Computed values

| Compound | Symmetry | Functional | Remark | Result | lab value |
|---|---|---|---|---|---|
| Zr$_2$Ti$_2$In | I4/mmm, No. 139 | DFT (r2SCAN) | - | L* (CIELAB colour) 79; CIELAB a* -3; b* coordinate in CIELAB colour space 4; CIELAB chroma 5 | - |
| Mg8RhZn2 | C2/m | DFT (r2SCAN) | - | computed bandgap 0.00 eV | - |
| LiBO2 | P21/c | hybrid DFT (HSE06) | - | computed bandgap 7.46 eV | optical gap 7.56 eV (vacuum-UV transmission cutoff) |
| Cs3AsO4 | Pnma | DFT (r2SCAN) | - | bulk modulus divided by modulus of rigidity 2.42; speed of longitudinal sound waves 3.16 km/s; transverse sound velocity 1.63 km/s; mean acoustic wave velocity 1.83 km/s; Θ$_D$ 190 K; minimum lattice thermal conductivity 0.44 W m⁻¹ K⁻¹ | - |
| Ba3ScGa2O8 | C2/m | hybrid DFT (HSE06) | - | computed bandgap 2.28 eV | - |
| K$_3$In$_2$P$_3$ | Cmcm, No. 63 | r2SCAN+rVV10 | - | elastic shear modulus 11.3 GPa; Young modulus 29.7 GPa; Poisson's ratio 0.32; volumetric mass density 3.12 g/cm^3; bulk modulus 27.1 GPa; universal anisotropy index A^U 0.47 | - |
| Sm$_2$HfS$_5$ | Pnma, No. 62 | r2SCAN shifted to the HSE06 gap | - | n$_a$(589 nm) 2.97; real part of the refractive index for E ∥ b at 589 nm 3.06; RI at 589 nm (along c) 2.96 | - |
| MgPd2Zn2Ga2 | R-3m | DFT (r2SCAN) | - | average net Bader charge per Mg atom 1.62 e; average net Bader charge per Pd atom -1.13 e; average net Bader charge per Zn atom 0.24 e; average net Bader charge per Ga atom 0.08 e | - |
| C$_{12}$H$_{18}$N$_2$O$_4$ | P2$_1$, No. 4 | r2SCAN+rVV10 | - | m$_e$* (DOS) 13 m_0; effective conduction band density of states (300 K) 1.1e+21 per cm³; energy offset of the second conduction band from the first 0.00 eV; m$_h$* 12 m_0; m$_{dh}$* 7.3 m_0; N$_V$ (300 K) 4.9e+20 per cm³ | - |
| perovskite CuSeO$_3$ | - | r2SCAN shifted to the HSE06 gap | - | direct absorption onset at α = 1 μm⁻¹ 3.68 eV; computed energy difference ΔE (absorption onset minus band gap) 0.57 eV; direct absorption onset at α = 10 μm⁻¹ 3.87 eV; direct contribution to the absorption coefficient at 589 nm 0.00 per μm; ideal solar cell efficiency for a 0.5 μm thick absorber with direct absorption only 0.6 % | - |
| GdPd$_2$Ga | Pnma, No. 62 | DFT (r2SCAN) | - | K$_0$ 115 GPa | - |
| Tb(HCO$_2$)$_3$ | R3m, No. 160 | hybrid DFT (HSE06) | 4f levels left out | computed direct gap E$_g$^dir 5.89 eV | - |